r²SCAN run on TiVC2 in R-3m, No. 166 finished: highest vibration at Γ, without the longitudinal shift = 753 cm⁻¹, lowest optical vibration = 153 cm⁻¹, root-mean-square frequency of the vibrations = 448 cm⁻¹
r²SCAN+rVV10 run on Tc2O5F4 in P-1 finished: volume = 12.9 Å³ per atom [measured: Tc2O5F4 (P21/c): volume 14.42 Å³/atom (133 K, diffraction)]